Within DFT-HSE06, SbPO4 (Cmcm) is found to have a computed smallest direct gap of 5.193 eV.

CuSeO3 (P-1) (on the lattice of AgSeO3) was studied in rVV10, where its net moment equals 0.20 μB/atom. When unstrained CuSeO3 (Pnma) is measured, the saturation moment per atom is 0.16 μB (powder, SQUID magnetometry in 1 T).

IrRuMoMg (F-43m) was studied in DFT-PBEsol, where its energy of formation equals -0.05 eV/atom.

Within PET-OMAD-S (machine-learned potential), Al7P2AsSb4 (R3m) is found to have a bulk modulus of 59 GPa.

MgSr2P2 (Cmc21) was studied in DFT-r2SCAN, where its hole mass (harmonic mean over directions) equals 0.643 m_e.

Within SevenNet-0 (machine-learned potential), MgCd4O5 (I4/m) is found to have an energy of formation of -1.35 eV/atom.

Within r2SCAN+rVV10, Al5CoY (P4/mmm) is found to have a density of states within about 0.2 eV of the Fermi level of 0.253 states/eV per atom.

Within SevenNet-l3i5 (machine-learned potential), ZnCdMg2S4 (R3m) is found to have a bulk modulus of 57 GPa.

CaSrBaAs2 (Cmc21) was studied in PET-OMAD-S+D3(BJ) (machine-learned potential) (remark: doubtful: it relaxed to a cell whose proportions differ from the given one's by over 8%), where its bulk modulus equals 36 GPa.

ZnPtBa (P63/mmc) was studied in DFT-r2SCAN (remark: without LO-TO splitting), where its top optical phonon equals 173 cm-1.

Within PET-OMAD-S (machine-learned potential), Sn3SiS8 (P-4) is found to have a volume of 26.0 Å³/atom.

AgNaCl2 (P-4m2) was studied in M05-2X, where its computed smallest direct gap equals 6.678 eV.

Hf4NbVC6 (C2/m) was studied in HISS, where its volume equals 11.5 Å³/atom.

Within PET-OMAD-S (machine-learned potential), InHg2CuTe4 (I-42m) is found to have an elastic constant C44 of 20.59 GPa, a Poisson's ratio (Hill average) of 0.355, a longitudinal speed of sound in a polycrystal of 2.983 km/s, a transverse speed of sound in a polycrystal of 1.415 km/s and an elastic Debye temperature of 149.1 K.

MoNa3O3F3 (R3) was studied in r2SCAN+D3(BJ)-ATM, where its computed smallest direct gap equals 4.610 eV.

L10 PtZn (P4/mmm) was studied in DFT-r2SCAN, where its density equals 15.28 g/cm³, its mean distance to the nearest neighbour equals 2.664 Å, its lattice constant a equals 2.848 Å, its lattice constant c equals 3.488 Å and its mean distance from the Zn site to its 12 nearest neighbours equals 2.726 Å. As measured, it has a = 2.864, c = 3.51 Å (diffraction).

Within DFT-HSE06, VRh3Ga2 (P4/mmm) is found to have a bulk modulus of 233 GPa.

Y2Se3 (P-3m1) was studied in DFT (LDA) (remark: without LO-TO splitting), where its top optical phonon equals 213 cm-1.

Within rSCAN, IrTi2Ge5 (C222) is found to have a density of states within about 0.2 eV of the Fermi level of 0.462 states/eV per atom.

Within DFT-HSE06, Ba2SrCaCu (P4/mmm) (on the lattice of Ba2SrCaAg) is found to have a computed band gap of 0.00 eV.

ScYCa4Se6 (C2/m) was studied in r2SCAN-L, where its computed band gap equals 0.00 eV.

Within HSE03+SOC, rock-salt TaC (Fm-3m) (+1.6% biaxial strain in the (110) plane) (remark: doubtful) is found to have an energy relative to the unstrained cell of 12.20 meV/atom.

InCuMgS3 (Cm) was studied in DFT (LDA), where its energy of formation equals -0.87 eV/atom.

Al5C3N (P63mc) (+0.5% uniaxial strain along [11-20]) was studied in DFT-r2SCAN, where its static permittivity equals 14.1.